Simulation summary

francium bromide FrBr2 (space group C2/m) by DFT-PBEsol -> atomic volume 44.8 Å^3/atom
Pb5Mg2S4Se3 (space group R3m) by PET-OMat-S (machine-learned potential) -> atomic volume 25.6 Å^3/atom
hexagonal Sb2Te, (10-10) biaxial strain, ε = +1.5% by vdW-DF-cx -> atomic volume 32.1 Å^3/atom
ZrAu4 (space group I4/m) by DFT-r2SCAN -> atomic volume 18.0 Å^3/atom
GeSi5 (space group I-4m2) by PET-OMat-S (machine-learned potential) -> atomic volume 20.9 Å^3/atom
potassium mercury tin selenide K2HgSnSe4 (space group I-42m), (001) biaxial strain, ε = +1.5% by r2SCAN+rVV10 -> atomic volume 28.9 Å^3/atom [lab value: unstrained K2HgSnSe4 (I-42m): volume = 28.27 Å³/atom (diffraction)]
barium calcium bismuth oxide BaCa4Bi2O2 (space group Pmm2) by MACE-MPA-0 (machine-learned potential) -> atomic volume 27.5 Å^3/atom
Bi4S4Br2ICl (space group Fmm2) by SevenNet-l3i5+D3(BJ) (machine-learned potential) (remark: doubtful: it relaxed to a cell whose proportions differ from the given one's by over 8%) -> atomic volume 30.7 Å^3/atom
LiNbOsSn intermetallic (space group F-43m) by DFT-PBEsol -> atomic volume 15.6 Å^3/atom
3R-MoSe2 (space group R3m), +0.5% uniaxial strain along [1-100] by optB86b-vdW -> atomic volume 20.5 Å^3/atom
CV2 (space group P-3m1), uniaxially strained by +1.2% along [11-20] by PET-MAD-S 1.6 (machine-learned potential) -> atomic volume 10.8 Å^3/atom [lab value: unstrained CV2 (Pbcn): volume = 10.99 Å³/atom (diffraction)]
AuCuHgGeS4 (space group I-4) by DFT-HSE06 -> atomic volume 21.4 Å^3/atom
scandium zirconium nitride ScZrN (space group P-6m2), (11-20) biaxial strain, ε = +1.5% by HSEsol -> atomic volume 15.8 Å^3/atom
gold gallium telluride AuGaTe2 (space group I-42d) by MACE-MPA-0 (machine-learned potential) -> atomic volume 31.2 Å^3/atom
lead tin telluride PbSn4Te5 (space group R-3m) by BEEF-vdW -> atomic volume 34.6 Å^3/atom
ordered Mg0.5Zn0.5O (space group P-6m2), uniaxially strained by +2.4% along [1-100] by PET-MAD-S 1.6 (machine-learned potential) -> atomic volume 11.2 Å^3/atom